First-principles data

Task: estimate the r²SCAN result for K3ScV2O8 (P-3m1, trigonal).
Answer: V/N 15.2 Å³ per atom
As measured, it has a volume of 15.36 Å³/atom (293 K, diffraction).